First-principles data

compound  space group  case  theory  calculated lowest direct band-gap energy E_dir [eV]  lab value
CdHg₂ZnTe₄  Pmm2  -  r2SCAN0  1.666  -
Cu₂ZnSnO₄  C2/m  -  PBEsol  0.571  -
CdZn5Se6  P3m1  on the lattice of MgZn5Se6  optB86b-vdW+U  1.016  unstrained CdZn5Se6 (alloy, F-43m): band gap = 2.43 eV (295 K, free-exciton photoluminescence)
NaSrTeI  R3m  constrained to the NaCaTeI lattice  SCAN  3.237  -